Calculated properties

Formula & Space group & System & Functional & Remark & IP [eV] & lab value \\
\hline
Al2SiTe & I-42d & (110) surface, 14.7 Å film & DFT (LDA) & - & 5.09 & - \\
BSe & P$\bar{3}$m1 & free-standing 2D crystal, 1 ML & DFT (LDA) & - & 5.70 & - \\
In3Ga2PSb4 & Imm2 & (100) surface, 8.8 Å film & DFT (r2SCAN) & - & 4.74 & - \\
CoCl3 & C2/m & sheet, 2 layers & HLE17 & - & 8.96 & - \\
strontium aluminum telluride SrAl$_{2}$Te$_{4}$ & I422 & (100) facet, thickness t = 8.2 Å & TASK & - & 5.97 & - \\
lead tin sulfide PbSnS$_{2}$ & Pmmn & (010) facet, thickness t = 11.7 Å & DFT-PBEsol & - & 4.26 & - \\
strontium manganese nitride Sr$_{3}$MnN$_{3}$ & P6$_{3}$/m & (0001) facet, thickness t = 10.4 Å & hybrid DFT (HSE06) & - & 2.96 & - \\
sodium rhodium selenide NaRhSe$_{2}$ & R$\bar{3}$m & (11$\bar{2}$0) facet, thickness t = 7.6 Å & hybrid DFT (HSE06) & - & 4.84 & - \\
La2Se3 & R-3c & (0001) surface, 13.0 Å film & DFT-PBEsol & - & 6.54 & - \\
SrO3 & Aea2 & (010) surface, 12.9 Å film & sX-LDA & - & 5.85 & - \\
wurtzite AlAs & P6$_{3}$mc & (11$\bar{2}$0) facet, thickness t = 10.0 Å & DFT-PBEsol & - & 5.47 & AlAs (F-43m): ionisation energy 6 eV \\
Sr$_{6}$SeTe$_{5}$ & C2/m & (010) facet, thickness t = 6.9 Å & DFT-PBEsol & - & 3.90 & - \\
NbLaNaKO$_{5}$ & P4/nmm & (100) facet, thickness t = 5.8 Å & hybrid DFT (HSE06) & - & 6.01 & - \\
nickel tungsten oxide NiWO$_{4}$ & P2$_{1}$/c & (010) facet, thickness t = 7.0 Å & hybrid DFT (HSE06) & - & 8.42 & - \\
Sr2HfSnO6 & I4/m & (100) surface, 11.4 Å film & DFT (LDA) & - & 6.14 & - \\
scandium gallium aluminum nitride Sc$_{2}$Ga$_{3}$AlN$_{6}$ & C2/m & (100) facet, thickness t = 4.5 Å & hybrid DFT (HSE06) & - & 3.53 & - \\
RbLiSe & P4/nmm & (100) surface, 11.4 Å film & DFT (LDA) & - & 4.21 & - \\
tungsten molybdenum sulfide WMoS$_{4}$ & - & neutral $\mathrm{V_{Mo}}$ center in a sheet, calculated in a cell of 24 atoms & HSEsol & - & 6.23 & - \\
SiSn & P$\bar{3}$m1 & (10$\bar{1}$0) facet, 7.3 Å slab, dangling bonds saturated with H & hybrid DFT (HSE06) & - & 4.96 & - \\
Zn$_{2}$Cd$_{3}$Se$_{2}$Te$_{3}$ & R3m & (11$\bar{2}$0) facet, thickness t = 4.4 Å & DFT (r2SCAN) & - & 5.76 & - \\
Sn$_{4}$GeS$_{5}$Se$_{5}$ & - & neutral $\mathrm{V_{S}}$ center (site 2 of 5) in a sheet, calculated in a cell of 30 atoms & hybrid DFT (HSE06) & doubtful & 6.58 & - \\
magnesium beryllium sulfide MgBe$_{2}$S$_{3}$ & Cc & (010) facet, thickness t = 10.9 Å & DFT (r2SCAN) & - & 6.36 & - \\
Ga$_{3}$In$_{2}$PAs$_{4}$ & Imm2 & (010) facet, thickness t = 10.2 Å & hybrid DFT (HSE06) & - & 5.38 & - \\
magnesium zinc oxide MgZn$_{3}$O$_{4}$ & C2/m & (100) facet, thickness t = 11.0 Å & mTASK & - & 5.45 & - \\
Sc$_{4}$GeO$_{8}$ & C2/m & (100) facet, thickness t = 5.0 Å & DFT-PBEsol & - & 6.21 & - \\
cesium silver bismuth chloride Cs$_{2}$AgBiCl$_{6}$ & I4/m & (100) facet, thickness t = 15.1 Å & DFT (r2SCAN) & - & 5.90 & Cs2AgBiCl6 (Fm-3m): ionisation energy 6 eV (film, UPS) \\
Mo$_{2}$S$_{3}$Te & P2/m & free-standing 2D crystal, 1 ML & r2SCAN+D3(BJ) & doubtful & 6.18 & - \\
Mo4AlS8 & I-4m2 & (001) surface, 4.8 Å film & r2SCAN+D3(BJ) & - & 5.04 & - \\
ZrSe$_{2}$I$_{2}$ & C2/m & free-standing 2D crystal, layer count 3 & HSE03+SOC & - & 6.02 & - \\
AgIBr$_{2}$ & C2/m & (100) facet, thickness t = 3.7 Å & hybrid DFT (HSE06) & - & 6.23 & - \\
lithium zirconium oxide Li$_{2}$ZrO$_{3}$ & Cmmm & (100) facet, thickness t = 6.3 Å & DFT-PBEsol & - & 4.37 & - \\
zinc bromide ZnBr$_{2}$ & - & neutral $\mathrm{Zn_{Br}}$ center in a sheet, calculated in a cell of 36 atoms & DFT (LDA) & doubtful & 5.16 & - \\